At the r2SCAN+rVV10 level, PaC (space group No. 63) shows a computed E_gap of 0.00 eV.
At the HSE06 level, Li2PbZnO4 (space group I-42m) shows a computed E_gap of 2.25 eV.
According to HSE06, KInO2 (space group R-3m) has a computed E_gap of 3.73 eV.
According to rev-vdW-DF2, LiScO2 (space group No. 141) has a computed E_gap of 3.91 eV.
According to HSE06, ThGeTe (space group No. 139) has a computed E_gap of 0.00 eV.
At the HSE06 level, BaCeN2 (space group P63/mmc) shows a computed E_gap of 1.50 eV.
According to HSE06+D3, ZrBrCl (space group No. 164) has a computed E_gap of 1.17 eV.
At the HSE06 level, CdSb2O6 (space group No. 163) shows a computed E_gap of 1.81 eV. In the lab, CdSb2O6 (P-31m) shows an optical gap of 3.48 eV (at an unstated temperature, from a diffuse-reflectance Tauc plot, on a powder).